DFT results

At the DFT-r2SCAN level, LiBO2 (lithium metaborate) [#122] shows a magnetic moment of 0.00 Bohr magnetons per atom.
According to DFT-HSE06, Hg2Zn2(SO4)3 [#9] has a computed direct band gap of 4.05 eV.
According to DFT-r2SCAN, LuSbO4 [#13] has an average volume per atom of 12.4 Å³ per atom.
At the r2SCAN+rVV10 level, V2O5 (vanadia) [#9] shows a shear modulus of 30.5 GPa and an E of 73.7 GPa.
According to DD-r2SCANH with spin-orbit coupling, Bi4Re2O13 [#2] has a computed band gap Eg of 4.40 eV.
According to DFT-PBEsol, SrCdTl2 [#123] has a formation energy per atom of -0.25 eV per atom.
At the r2SCAN+rVV10 level, KBi [P4/mmm] shows a spectral width of the transparent region above the lowest plasmon frequency of 0.19 eV, a width of the photon-energy interval showing hyperbolic behaviour of 2.72 eV, a C* of 1, a CIELAB lightness of 87, an a* of 0.00 and a b* value of -1.
At the r2SCAN+rVV10 level, NaLi4AuO4 [#12] shows an average volume per atom of 10.7 Å³ per atom.
According to DFT-PBEsol, RuPdAl2 [#225] has a mass density of 8.07 g/cc and a DOS at EF of 0.36 per eV per atom.
At the DFT-r2SCAN level, Sr2TiGeO6 [#123] shows a magnetic moment of 0.00 Bohr magnetons per atom.
According to DFT-PBEsol, RbGaH4 [#129] has a formation energy per atom of -0.17 eV per atom.
At the DFT-r2SCAN level, NaZnP [P4/nmm] shows an ion-clamped dielectric constant of 7.87, a min. optical phonon freq. of 117 cm^-1, a top of the phonon spectrum at Γ with the LO–TO correction applied of 320 cm^-1 and a frequency ω for in-phase motion of sodium and its periodic copies of 155 cm^-1.
According to r2SCAN+rVV10, NaSbO2 [C2/c] has a mean refractive index change per unit pressure of 28.80 10⁻³ per GPa, a stress-optical constant C_max of 62.4 per TPa, a maximum acousto-optical figure of merit n⁶p²/(ρv³) for longitudinal sound waves of 109.24 10⁻¹⁵ s³/kg and a highest value of the Brillouin figure n⁷p²/(ρv) of 1753.5 10⁻⁹ m² s/kg.
According to r2SCAN+rVV10, Sr3Ag4I [R-3m] has a formation energy per atom of -0.56 eV per atom.
According to DFT-HSE06, Y6MoO12 [#148] has a computed direct band gap of 3.72 eV.
At the DFT-r2SCAN level, Sn3O4 (tritin tetraoxide) [#14] shows an average volume per atom of 16.8 Å³ per atom.
According to DFT-PBEsol, MgCuAl [F-43m] has an average volume per atom of 17.6 Å³ per atom.
According to anisotropic Eliashberg theory in PBEsol, ScMgIr2 [#225] has an anisotropic Eliashberg Tc of 0.0 K.
At the r2SCAN, from the optical spectrum level, Mg2Hg [P4/nmm] shows a free-carrier plasma energy of 7.45 eV.
At the r2SCAN, of the electrons alone, at long wavelengths level, Rb2LiScF6 [#123] shows a refractive index n of 1.489 and an optical anisotropy Δn of 0.019.
According to r2SCAN+D4, Ga2PSCl [#156] has a mass density of 3.56 g/cc and an energy relative to competing phases of 37 meV per atom.
According to DFT-r2SCAN, CaIn2P2 [P63/mmc] has an ion-clamped dielectric constant of 10.11.
In experiments on CsAu (Pm-3m), the band gap is 2.5 eV. At the DFT-HSE06 level, CsCl-type caesium auride shows a computed band gap Eg of 1.28 eV.
According to DFT-r2SCAN, Ba2OBr2 [#72] has an ε(0) of 9.2.
According to DFT-r2SCAN, BaIn2Al2 [P4/nmm] (no spin) has a mass density of 5.24 g/cc, a crystal binding energy relative to isolated atoms of 3.19 eV per atom and a DOS at EF of 0.222 per eV per atom.
According to evGW0 from r2SCAN, KLiMoO4 [Cc] has a minimum vertical QP gap in eigenvalue-only self-consistent GW with fixed W (evGW0) of 8.06 eV.
At the DFT-r2SCAN level, Na3In(PO4)2 [#14] shows a mass density of 3.74 g/cc, an energy relative to competing phases of -14 meV per atom and a crystal binding energy relative to isolated atoms of 4.88 eV per atom.
At the DFT-r2SCAN level, Ca2MgCd [Fm-3m] shows a mass density of 3.07 g/cc, an energy relative to competing phases of 25 meV per atom, a crystal binding energy relative to isolated atoms of 1.96 eV per atom and a DOS at EF of 0.70 per eV per atom.
At the DFT-PBEsol level, Mg4Al3Ge4 [#12] (wavelength: 300, thickness: 10) shows a C* of 4, a solar absorptance of a flat surface of 31 %, a luminous transmittance in daylight (10 nm film) of 10 %, a width of the photon-energy interval showing hyperbolic behaviour of 0.00 eV and a variation of reflectance R with polarisation at 300 nm of 8 points.
At the DFT-r2SCAN level, ThSn2 [#63] shows a formation energy per atom of -0.58 eV per atom.
According to DFT-r2SCAN, AgYS2 [#227] has a mass density of 5.00 g/cc, an energy relative to competing phases of 44 meV per atom and a crystal binding energy relative to isolated atoms of 4.75 eV per atom.
According to DFT-r2SCAN, Ba2Pd2Ge [#43] has an average volume per atom of 26.3 Å³ per atom.